Simulation summary

Ba4SnGe3O12 in P1, -1% biaxial strain in the (001) plane / vdW-DF2 / calculated E_gap: 2.96 eV
SnBr2 in No. 62, uniaxial [001] strain of +1.5% / HSE06 hybrid DFT / calculated E_gap: 3.14 eV; vs measured: unstrained SnBr2 (Pnma): band gap 3.4 eV (powder, 300 K, diffuse reflectance)
Sc4BiSe3 in No. 69 / HSEsol / calculated E_gap: 0.00 eV
PbCdSe2 in No. 186, -4.5% [11-20] uniaxial strain, lateral dimensions fixed / rev-vdW-DF2 / calculated E_gap: 0.79 eV